- NH4Cl phase III: optB88-vdW formation energy from the elements -0.6 eV/atom; vs observed: NH4Cl (sal ammoniac, Pm-3m): formation enthalpy -75.15 kcal/mol
- Ba3Tb2P4S16 (Pbcn): RPBE formation energy from the elements -1.1 eV/atom
- Magnéli phase V5O9 (P-1): optB86b-vdW formation energy from the elements -2.5 eV/atom; vs observed: formation enthalpy -3393 kJ/mol (powder, 298.15 K, combustion calorimetry)
- PbTaSe2 (P-6m2): r2SCAN+rVV10 formation energy from the elements -0.8 eV/atom
- zircon-type BiVO4: HSEsol formation energy from the elements -2.0 eV/atom
- zinc-blende BeS: r²SCAN formation energy from the elements -1.2 eV/atom; vs observed: formation enthalpy -56 kcal/mol (zincblende, 298.15 K, solution calorimetry)
- B11 ZrAg: rVV10 formation energy from the elements -0.1 eV/atom
- LiBO2 (P21/c): rVV10 formation energy from the elements -2.5 eV/atom; vs observed: formation enthalpy -1017.9 kJ/mol, or -2.6375 eV/atom
- B2 ScAl (Pm-3m): r2SCAN0 formation energy from the elements -0.5 eV/atom
- YCo3B2 (P6/mmm): r2SCAN+D3 formation energy from the elements -0.4 eV/atom
- diaspore (AlO(OH)) (Pnma): vdW-DF2 formation energy from the elements -2.5 eV/atom; vs observed: formation enthalpy -2000 kJ/mol for Al2O3(H2O) (diaspore, 298 K)
- chalcopyrite CuGaSe2 (I-42d): AM05 formation energy from the elements -0.5 eV/atom; vs observed: formation enthalpy -316.6 kJ/mol
- ilmenite NaBiO3 (R-3): PBE formation energy from the elements -1.1 eV/atom
- B1 CsF: r2SCAN+rVV10 formation energy from the elements -2.9 eV/atom; vs observed: formation enthalpy -553.4 kJ/mol (298.15 K, evaluated thermochemical data)
- Pb2O3 (P21/c): BEEF-vdW formation energy from the elements -1.0 eV/atom; vs observed: formation enthalpy -491.7 kJ/mol (298 K)
- AlB2-type ScB2: vdW-DF2 formation energy from the elements -0.8 eV/atom; vs observed: formation enthalpy -63.3 kcal/mol (298 K)
- KSb (P21/c): MS2 formation energy from the elements -0.5 eV/atom; vs observed: formation enthalpy -83 kJ/mol (298 K, thermochemical tables)
- AsSeI (P21/c): rVV10 formation energy from the elements -0.2 eV/atom
- AlBr3 (P21/c): vdW-DF2 formation energy from the elements -1.2 eV/atom; vs observed: formation enthalpy -511 kJ/mol (298 K)
- C15 HfCo2: PBEsol formation energy from the elements -0.4 eV/atom; vs observed: formation enthalpy -118.2 kJ/mol (298 K, direct synthesis calorimetry)
- IrS2 (Pnma): PBEsol formation energy from the elements -0.5 eV/atom; vs observed: formation enthalpy -138 kJ/mol
- CaMn2O4 (Pbcm): r2SCAN+D3 formation energy from the elements -2.5 eV/atom
- Mg3(BO3)2 (Pnnm): r2SCAN+D4 formation energy from the elements -2.9 eV/atom
- CsIO3 (R3m): BEEF-vdW formation energy from the elements -1.0 eV/atom; vs observed: CsIO3 (phase not stated): formation enthalpy -526.3 kJ/mol, or -1.091 eV/atom (298 K)